Compound & Space group & System & observed & Functional & Remark & Result \\
\hline
ordered MgS$_{0.8}$Te$_{0.2}$ & I$\bar{4}$m2 & (001) biaxial strain, ε = +2.25% & - & LDA & - & strain energy per atom 2.117 meV per atom; mean in-plane stress σ$_∥$ (positive = tensile) 0.572 GPa \\
titanium tin oxide (TiSnO$_4$) & I$\bar{4}$m2 & - & - & PET-OMat-S+D3(BJ) (machine-learned potential) & - & alloy formation enthalpy from the I41/amd parent compounds TiO$_2$ and SnO$_2$ 47.90 meV per atom \\
C40 vanadium disilicide & - & +1.2% [11$\bar{2}$0] uniaxial strain & unstrained VSi2 (P6422): volume = 12.82 Å³/atom (diffraction) & OFR2 & - & V/N 12.6 Å³ per atom \\
SrIn2Se4 & I422 & on the lattice of CaIn2Se4 & - & r2SCAN+D3(BJ) & without LO-TO splitting & top zone-centre optical mode 255 cm^-1 \\
LaRu2SiAs & I4mm & -0.5% biaxial strain in the (001) plane & - & PBEsol & - & min. optical phonon freq. at Γ (imag. as negative) 120.4 cm^-1 \\
4H-tin disulfide & - & pressurized to 4 GPa & - & LDA & - & V/N 19.9 Å³ per atom \\
AlB$_2$Ga$_2$N$_5$ & Imm2 & pressurized to 6 GPa & - & HSE06 & - & calculated bandgap 4.20 eV \\
cobalt indium germanide (Co$_2$In$_2$Ge) & P$\bar{3}$m1 & - & - & HSE06 & - & bulk elastic modulus 132 GPa \\
ordered Mo$_{0.5}$W$_{0.5}$O$_2$ & P4/mmm & - & - & HSE06 & - & calculated bandgap 1.69 eV \\
intermetallic TiRuCu$_4$ & F$\bar{4}$3m & with the lattice vectors of TiAgCu$_4$ & - & r²SCAN & - & mean nearest-neighbour distance 2.545 Å; mean Ru-site bond distance (CN = 16) 2.854 Å \\
lithium auride (LiAu) & P4/nmm & (4+4) SL & - & r²SCAN & - & density of states within about 0.4 eV of the Fermi energy 0.298 states/eV per atom \\
KRbLaYTe4 & P2/m & +1.6% biaxial strain in the (001) plane, other dimensions held & - & PBEsol & - & strain energy per atom 3.929 meV per atom; mean in-plane stress σ$_∥$ (positive = tensile) 1.028 GPa \\